First-principles data

crystal  symmetry  experimental value  theory  result
SrEuZr2O6  R32  -  r2SCAN+rVV10  net spin moment 0.70 μB/atom
BaCaBe4N4  I422  -  hybrid DFT (HSE06)  theoretical direct band gap 2.83 eV
MgScSe2  P-3m1  -  DFT (r2SCAN)  formation energy per atom -1.58 eV per atom
Mn(OH)2 (manganese dihydroxide)  P212121  Mn(OH)2 (P-3m1): formation enthalpy = -695.4 kJ/mol (298 K, precipitated)  r2SCAN+rVV10  formation energy per atom -1.38 eV per atom
CsIr(PO4)2  C2/m  -  r2SCAN linear response, Monte Carlo  T_N (linear response) 33 K
Mn3Pt5  Im-3m  -  DFT (r2SCAN)  maximum atomic magnetic moment μ_max 4.03 μ_B; Js 0.00 T; magnitude of the spin polarisation P at the Fermi energy 0.0 %; energetic preference for ferromagnetism over the lowest-lying alternative ordering -139.3 meV per magnetic atom
HeK4ZnAs2  R-3m  -  DFT (r2SCAN)  net spin moment 0.00 μB/atom
CaLa2Os2Be2  I4/mmm  -  r2SCAN+rVV10  ρ 7.04 g/cm3; cohesive energy (E_coh) 5.19 eV per atom; DOS at EF 0.57 per eV per atom
RhTeCl  C2/m  band gap = 0.7 eV (295 K, transmission EELS excitation onset)  evGW0 from PBE  Eg^dir (evGW₀) 1.42 eV
KTiCl3  C2/c  -  r2SCAN+U+rVV10  maximum atomic magnetic moment μ_max 1.49 μ_B; Js 0.00 T; energetic preference for ferromagnetism over the lowest-lying alternative ordering -127 meV per magnetic atom
MgBeS2  I-42d  -  DFT (r2SCAN)  shear modulus 36 GPa; Young's modulus of elasticity 93 GPa
BrF5 (bromine(V) fluoride)  Cmc21  -  r2SCAN+rVV10  atomic volume 14.3 A^3/atom
BaHfWO6  P312  -  DFT (r2SCAN)  atomic volume 15.8 A^3/atom
Cs3Mo2I9  P-3m1  -  r2SCAN+rVV10  net spin moment 0.00 μB/atom
LiMnRuAs  Cmme  -  DFT (r2SCAN)  net spin moment 0.82 μB/atom
Mn9Be5Si13  I4mm  -  DFT-PBEsol  atomic volume 10.4 A^3/atom
LaMnOsO6  P312  -  r2SCAN+U  ρ 6.82 g/cm3; signed distance to the hull of all other phases (positive above) -17 meV per atom
Li3NiOF3  P4/mmm  -  hybrid DFT (HSE06)  maximum atomic magnetic moment μ_max 1.69 μ_B; Js 0.00 T; energetic preference for ferromagnetism over the lowest-lying alternative ordering -86 meV per magnetic atom
RbCdBr3 (rubidium cadmium tribromide)  P4/mbm  RbCdBr3 (Pnma): formation enthalpy = -727 kJ/mol (by solution calorimetry)  DFT (r2SCAN)  formation energy per atom -1.44 eV per atom
Li5Ni3O8  P-1  -  DFT (r2SCAN)  atomic volume 7.9 A^3/atom
Sn2(BF4)F3  C2/m  Sn2(BF4)F3 (P21/c): volume = 16.80 Å³/atom (diffraction)  r2SCAN+rVV10  atomic volume 14.8 A^3/atom
CoTe  P63/mmc  -  r2SCAN+rVV10  atomic volume 18.3 A^3/atom
Mn3AsTe2  R-3m  -  DFT (r2SCAN)  maximum atomic magnetic moment μ_max 4.28 μ_B; Js 0.36 T; magnitude of the spin polarisation P at the Fermi energy 76 %; energetic preference for ferromagnetism over the lowest-lying alternative ordering -55 meV per magnetic atom
CaMnP2  P21/m  -  DFT (r2SCAN)  maximum atomic magnetic moment μ_max 3.52 μ_B; Js 0.00 T; magnitude of the spin polarisation P at the Fermi energy 0.0 %; energetic preference for ferromagnetism over the lowest-lying alternative ordering -433 meV per magnetic atom